Q: What does PBE give for LiNaClBr (R3m) (+3% biaxial strain in the (0001) plane)?
A: The energy relative to the unstrained cell is 5.577 meV/atom and the mean in-plane stress, positive in tension is 1.287 GPa.

Task: estimate the SCAN result for Zn3Se2Te (P-3m1).
Answer: density of states within about 0.2 eV of the Fermi level 0.213 states/eV per atom

Task: estimate the PBEsol result for NiBi2 (P31m).
Answer: density of states within about 0.2 eV of the Fermi level 0.432 states/eV per atom

Q: What does PBE+D3(BJ) give for InGa2AlSb4 (R3m) (remark: doubtful: it includes the strain energy of another functional's geometry)?
A: The energy of formation is -0.1 eV/atom.

Q: What does PBE give for TaNbCN (Cm)?
A: The density of states within about 0.2 eV of the Fermi level is 0.526 states/eV per atom and the mean Fermi velocity is 3.342 10⁵ m/s.

Task: estimate the PET-OMat-S (machine-learned potential) result for AuCu3-type LaTl3.
Answer: bulk modulus 43 GPa

Task: estimate the PBEsol result for CsCl-type cobalt aluminide.
Answer: volume 11 Å³/atom

Task: estimate the MACE-MPA-0 (machine-learned potential) result for HfSn3Se8 (R-3m).
Answer: shear modulus (Hill average) 16.40 GPa, Young's modulus (Hill average) 41.26 GPa, elastic constant C11 54.18 GPa, elastic constant C12 18.42 GPa, elastic constant C13 13.64 GPa and elastic constant C33 55.90 GPa

Task: estimate the PBE result for Al (Fm-3m).
Answer: elastic constant C44 35.64 GPa
Experimentally, it has a C44 of 28 GPa (fcc).

Q: What does LAK give for Sn2HfZrO6 (P4/mmm)?
A: The energy of formation is -2.6 eV/atom.

Task: estimate the PBEsol result for tungsten diselenide (P42/mnm).
Answer: density 9.038 g/cm³, mean distance to the nearest neighbour 2.478 Å, lattice constant a 6.156 Å, lattice constant c 3.314 Å and mean distance from the Se site to its 3 nearest neighbours 2.494 Å
In experiments on WSe2 (hexagonal, P63/mmc), the density is 9.2 g/cm³ (298 K).

Q: What does PET-OMat-S (machine-learned potential) give for YAlN2 (P4/mmm)?
A: The shear modulus (Hill average) is 134.8 GPa, the Young's modulus (Hill average) is 322.1 GPa, the elastic constant C11 is 366.7 GPa, the elastic constant C12 is 58.50 GPa, the elastic constant C13 is 97.40 GPa and the elastic constant C33 is 341.3 GPa.

Q: What does r2SCAN+D3(BJ) give for Pb2CdSeTe2 (P3m1) (at 3 GPa)?
A: The bulk modulus is 66 GPa.

Q: What does PET-MAD-S 1.6 (machine-learned potential) give for In3AlSb3As (R3m)?
A: The elastic constant C44 is 19.61 GPa, the Poisson's ratio (Hill average) is 0.299, the Vickers hardness (empirical estimate) is 3.356 GPa, the longitudinal speed of sound in a polycrystal is 3.822 km/s, the transverse speed of sound in a polycrystal is 2.047 km/s and the elastic Debye temperature is 214.9 K.

Q: What does PBEsol give for Ba2ZrTiO6 (P4/mmm) (at 8 GPa)?
A: The mean electron mass is 0.57 m_e.

Q: What does PBE give for InAl2P3 (P3m1) (-1% uniaxial strain along [1-100])?
A: The energy relative to the unstrained cell is 0.772 meV/atom and the uniaxial stress, positive in tension is -1.079 GPa.

Q: What does GFN1-xTB (tight binding) give for Al4As3Sb (Amm2)?
A: The volume is 23 Å³/atom.

Task: estimate the PET-OMAD-S (machine-learned potential) result for TaSiC2 (P63mc) (remark: without LO-TO splitting).
Answer: top optical phonon 751 cm-1

Task: estimate the PBEsol result for NaCoF4 (Cmmm) (-1% biaxial strain in the (001) plane).
Answer: largest spin moment on one atom 3.090 μB, energy relative to the unstrained cell 1.249 meV/atom and mean in-plane stress, positive in tension -0.964 GPa

Q: What does PBE0+D3(BJ)-ATM give for AgCuCl2 (P3m1)?
A: The theoretical smallest direct gap is 2.806 eV.

Q: What does vdW-DF-cx give for In2PSb (R3m) (+0.75% uniaxial strain along [0001])?
A: The volume is 31 Å³/atom.

Q: What does r2SCAN give for Sr2RuBiO6 (Fm-3m) (remark: not the ground state)?
A: The largest spin moment on one atom is 2.141 μB.

Q: What does LDA give for beta-gallium(III) nitride (+0.75% uniaxial strain along [001])?
A: The theoretical smallest direct gap is 1.529 eV.
In experiments on unstrained GaN (zinc blende, F-43m), the band gap is 3.28 eV (direct).

Task: estimate the PBE result for KMgSb (P4/nmm) (-1% biaxial strain in the (001) plane).
Answer: lattice constant a 4.793 Å, lattice constant c 8.406 Å, density 3.184 g/cm³, mean distance to the nearest neighbour 3.162 Å, shortest distance from K to its first shell of neighbours 3.616 Å and longest distance from K to its first shell of neighbours 3.804 Å
In the lab, unstrained KMgSb (P4/nmm) shows a = 4.812, c = 8.202 Å (diffraction).